Sc4PdZnAl2 [R-3m], neutral Al-site vacancy (V_{Al}), 32-atom simulation cell; r2SCAN; density of states within about 0.4 eV of the Fermi energy: 0.644 states/eV per atom
Co11Pb5 [Pm-3m]; LDA; magnetic moment: 0.80 μB/atom
HfVO4 [P2/c]; PBEsol; bulk modulus B0: 240 GPa
PbHgSn2Se4 [Cccm]; r2SCAN; density of states within about 0.4 eV of the Fermi energy: 0.273 states/eV per atom
La6AlCrO2 [Fm-3m]; PBEsol; heat of formation: -1.13 eV per atom
HfTaNb6 [Amm2], Mn incorporated on the Ta sublattice (Mn_{Ta}), 16.7% Mn doping; r2SCAN; cell parameter a: 4.616 Å; lattice parameter b: 6.702 Å; c lattice constant: 9.480 Å; mean dopant–neighbour distance over the 14 closest atoms: 3.010 Å; lattice volume change on a per-atom basis: -0.975 %
In3AlN3As [Pm], neutral In antisite on the As site (In_{As}), 32-atom simulation cell; PBEsol; density of states within about 0.4 eV of the Fermi energy: 0.102 states/eV per atom
Al3GaP3Sb [Amm2]; PBEsol; bulk modulus B0: 76 GPa
Zr2FeSi2 [C2/m], neutral Fe antisite on the Si site (Fe_{Si}) (9-fold site), 30-atom simulation cell; r2SCAN+rVV10; density of states within about 0.4 eV of the Fermi energy: 0.646 states/eV per atom; DOS spin polarization near EF: -15.33 %; net spin magnetic moment per cell: 10.38 Bohr magnetons; maximum local spin moment: 2.310 Bohr magnetons
In5GaSb6 [C2], (100) surface, 20.5 Å film; HISS+SOC (remark: doubtful: it includes the strain energy of another functional's geometry); surface energy γ: 0.50 J m-2
KCl3 (potassium trichloride) [P-1], Te incorporated on the Cl sublattice (Te_{Cl}) (4-fold site), substituted fraction x = 1/24; DD-r2SCANH; calculated occupied-unoccupied gap: 3.211 eV; net spin magnetic moment per cell: 1 Bohr magnetons; maximum local spin moment: 0.615 Bohr magnetons
V12AuGa3 [Pmmm], neutral Ga vacancy (site 2 of 2), 32-atom cell, from the pure elements; PBEsol; formation energy E_f: 3.90 eV
Mg2CuTeO6 [P1], neutral O-site vacancy (V_{O}) (site 5 of 6), 30-atom simulation cell; HSE06 (remark: doubtful); calculated largest gap near EF: 1.799 eV
Ga6Te3SeS2 [Cm], isolated sheet, 1L; rVV10; energy of cleavage: 0.30 J m-2
ZrCuGaS3 [Cmcm], neutral S-on-Cu antisite, 36-atom cell, from the pure elements; HSE06 (remark: doubtful: it includes the strain energy of another functional's geometry); formation energy E_f: 2.24 eV
Ba2Sr8Mg [C2/m], (100) face, 8.3 Å thick film; r2SCAN; surface energy γ: 0.37 J m-2
BaAgSn [P213], (001) face, 14.5 Å thick film; HISS; vacuum work function: 3.32 eV
CV2 [P-3m1], F incorporated on the C sublattice (F_{C}), substituted fraction x = 1/9; SCAN+rVV10; density of states within about 0.4 eV of the Fermi energy: 0.617 states/eV per atom
Co4Ni5Cu [Cm]; PET-OMat-S (machine-learned potential); heat of formation: 0.03 eV per atom
ordered TlBr0.6I0.4 [C2/m], neutral Br-site vacancy (V_{Br}) (6-fold site), relative to the pure elements, supercell of 30 atoms; PBEsol; formation energy E_f: 2.88 eV
MgO2 (magnesium peroxide) [Pa-3], Be incorporated on the O sublattice (Be_{O}), 6.25% Be doping; mBJ; calculated largest gap near EF: 4.183 eV; calculated occupied-unoccupied gap: 4.183 eV; vs experiment: MgO2 (Pa-3): optical gap = 4.41 eV (nanostructure, UV-Vis absorption)
Zr6CuAs2, (10-10) film, about 13 Å thick (on the ordered crystal's own axes), with Nb for the outermost Zr; r2SCAN; density of states within about 0.2 eV of the Fermi energy: 0.717 states/eV per atom; DOS spin polarization near EF: 1.18 %; maximum local spin moment: 1.045 Bohr magnetons
Au5Zn4Al [P4/mmm]; r2SCAN; V/N: 15.7 Å3/atom
Ag3BiO4 [P-43n]; r2SCAN; Debye temperature from elastic constants: 158.7 K
InAl2P2As [I-4m2]; PBEsol (remark: doubtful); me*: 0.33 m_e
Pd6NiIn5 [Immm]; HSE06; calculated E_gap: 0.00 eV
monoclinic tungsten trioxide [P21/c], Sr incorporated on the W sublattice (Sr_{W}) (site 2 of 2), substituted fraction x = 1/8; DD-r2SCANH; calculated largest gap near EF: 2.598 eV; calculated occupied-unoccupied gap: 2.598 eV; net spin magnetic moment per cell: 4 Bohr magnetons; maximum local spin moment: 1.139 Bohr magnetons; vs experiment: WO3 (P21/c): band gap = 2.7 eV (n-type)
double perovskite MgLa2GeO6, Cd incorporated on the Mg sublattice (Cd_{Mg}), substituted fraction x = 1/4; HSE06 (remark: doubtful: two programs disagree under PBEsol); energy of substitution: 4.57 eV
Mg2Cd3S2Se3 [Cm], (010) face, 6.3 Å thick film; PBEsol; VBM depth below vacuum: 5.90 eV
Ti6CrGa5 [Immm], (001) face, 18.0 Å thick film; LDA; density of states within about 0.2 eV of the Fermi energy: 0.975 states/eV per atom
WSi7GeC7 [Cm], close pair; r2SCAN+SOC (remark: doubtful: it includes the strain energy of another functional's geometry); defect pairing energy (negative when pairing is favourable): -1.274 eV
Sn2Si7C [R3m], (11-20) face, 5.8 Å thick film; r2SCAN; vacuum work function: 4.87 eV